{"compound": "Zn2Ga2SbAsTe2", "space_group": "Pm", "method": "r2SCAN+rVV10", "ρ [g/cm³]": 5.61, "energy of cohesion [eV/atom]": 2.93}
{"compound": "Hf2Ta4Rh7Sb7 (hafnium tantalum rhodium antimonide)", "space_group": "P1", "method": "r²SCAN", "ρ [g/cm³]": 10.68, "decomposition energy (negative if stable) [meV per atom]": 6, "energy of cohesion [eV/atom]": 5.72}
{"compound": "Ba3LaPd4 intermetallic", "space_group": "P2_1/m", "method": "r²SCAN", "average surface energy γ_avg of the Wulff particle [J m⁻²]": 0.45, "fraction of the Wulff shape covered by the predominant {hkl} family [%]": 44, "ECS flatness": 1.61, "elongation of the equilibrium crystal shape": 1.15, "particle sphericity from the Wulff construction": 0.84, "E_f of a 5 nm nanoparticle [eV/atom]": -0.523}
{"compound": "Ti9Si12Se2S", "space_group": "F222", "method": "r²SCAN", "G [GPa]": 97, "Young modulus [GPa]": 234}
{"compound": "Ge3MoTe3O2F16", "space_group": "C2", "method": "HSE06", "calculated direct band gap [eV]": 2.74}
{"compound": "Th5Pd2Au", "space_group": "I4/mcm", "method": "r²SCAN", "ρ [g/cm³]": 12.31, "decomposition energy (negative if stable) [meV per atom]": 55, "energy of cohesion [eV/atom]": 5.67, "DOS(EF) [per eV per atom]": 1.05}
{"compound": "KHg2 intermetallic", "space_group": "P6/mmm", "observed": "KHg2 (Imma): volume 30.55 Å³/atom (diffraction)", "method": "r²SCAN", "average volume per atom [A^3/atom]": 31.0}
{"compound": "Zr6AuSn2 intermetallic", "space_group": "P-62m", "method": "PBEsol", "compression modulus [GPa]": 121}
{"compound": "Mn2Ti2F15 (manganese titanium fluoride)", "space_group": "C2", "method": "r2SCAN+U+rVV10", "calculated direct band gap [eV]": 1.58}
{"compound": "Rh2NbGa intermetallic", "space_group": "I4/mmm", "system": "(1 1 2) facet", "method": "r²SCAN", "r²SCAN adsorption energy of H [eV]": -0.59}
{"compound": "Co8Ni13B6Sb2", "space_group": "Fm-3m", "method": "r²SCAN", "formation energy [eV/atom]": -0.16}
{"compound": "PdWO4", "space_group": "C2/c", "system": "(110) surface, on: cation", "method": "r2SCAN+U", "H2O adsorption energy (ΔE_ads) at a cationic metal or metalloid center [eV]": -0.96, "NH3 adsorption energy (ΔE_ads) at a cationic metal or metalloid center [eV]": -0.85}
{"compound": "CsNa2P11", "space_group": "P21", "method": "r²SCAN", "G [GPa]": 7, "Young modulus [GPa]": 19}
{"compound": "Ra2InSb2F", "space_group": "P2_12_12_1", "method": "r2SCAN+rVV10", "ρ [g/cm³]": 6.86, "energy of cohesion [eV/atom]": 3.79}
{"compound": "Zr3Pt2CuIn2Sb", "space_group": "Cm", "method": "HSE06", "calculated E_gap [eV]": 0.64}
{"compound": "Ga2GeTe2", "space_group": "P3m1", "system": "(0001) facet", "method": "r2SCAN+rVV10", "surface formation energy [J m⁻²]": 0.12}
{"compound": "MoCo2Zn intermetallic", "space_group": "Fm-3m", "method": "r²SCAN", "G [GPa]": 97, "Young modulus [GPa]": 253}
{"compound": "hexagonal Bi2Ge2Te5", "space_group": "P-3m1", "observed": "formation enthalpy -210 kJ/mol (powder, 298 K, EMF of concentration cells)", "method": "r2SCAN+rVV10", "formation energy [eV/atom]": -0.15}
{"compound": "Ba2Nb2O5N", "space_group": "P4/mmm", "method": "PBEsol", "G [GPa]": 110, "Young modulus [GPa]": 276}
{"compound": "Mn3Ni2Si (manganese nickel silicide)", "space_group": "Fd-3m", "method": "r²SCAN", "formation energy [eV/atom]": -0.41}
{"compound": "ordered Mg0.75Zn0.25O", "space_group": "Pmn2_1", "method": "HSE06 with spin-orbit coupling where it matters, at 300 K", "electron density-of-states effective mass (HSE06) [m₀]": 0.35}
{"compound": "ordered Mg0.2Cd0.8Te", "space_group": "I-4m2", "method": "r2SCAN+rVV10", "total magnetic moment per atom [μB/atom]": 0.00}
{"compound": "Sc2IrTe6 (scandium iridium telluride)", "space_group": "P-3m1", "method": "a learned potential, on a structure that the potential relaxed and DFT didn't", "volume of the MLFF-optimized structure without DFT optimization [A^3/atom]": 27.18, "E_f (MLIP energy and geometry, not DFT-relaxed) [eV/atom]": -0.791, "energy relative to competing phases from a machine-learning potential, on a geometry optimized with the potential but not with DFT [meV per atom]": 121}
{"compound": "TlY16BiNi14O56", "space_group": "C2/m", "method": "r2SCAN+U", "average volume per atom [A^3/atom]": 11.1}